Simulation summary

YAlO3, (11-20) film, about 11 Å thick (on the ordered crystal's own axes), with Se for the outermost O / HSE06@PBE / calculated lowest direct bandgap 3.878 eV
InGa2Al2Sb5 (space group R3m), (11-20) surface, 4.4 Å film / r²SCAN0+D4 / calculated lowest direct bandgap 2.745 eV
rock salt lithium fluoride, (110) facet, slab thickness = 15.6 Å / HSE06@PBE / calculated lowest direct bandgap 8.082 eV [expt.: bulk LiF (NaCl structure, Fm-3m): band gap = 13.6 eV]
In3AlGaAs5 (space group Cm) / GGA-PBEsol (remark: doubtful: the gap is so narrow that the bands may be crossed or inverted) / calculated lowest direct bandgap 0.095 eV
rhombohedral ClHLi₂ (space group #166), (112̄0) facet, slab thickness = 11.6 Å / PW91 / calculated lowest direct bandgap 3.759 eV
tetragonal strontium hafnate (space group #140), (100) facet, slab thickness = 8.7 Å / GGA-PBE (remark: doubtful) / calculated lowest direct bandgap 3.636 eV [expt.: SrHfO3 (Pnma): band gap = 6.1 eV (film, spectroscopic ellipsometry)]
rhombohedral cadmium tin arsenide (CdSnAs₂) (space group #166), (112̄0) facet, slab thickness = 4.0 Å / DFT-LDA / calculated lowest direct bandgap 1.352 eV [expt.: bulk CdSnAs2 (chalcopyrite, I-42d): band gap = 0.26 eV (0 K)]
rhombohedral Sb₂Se₂Te (space group #160), 2D sheet, 3-layer / HSE03 / calculated lowest direct bandgap 0.198 eV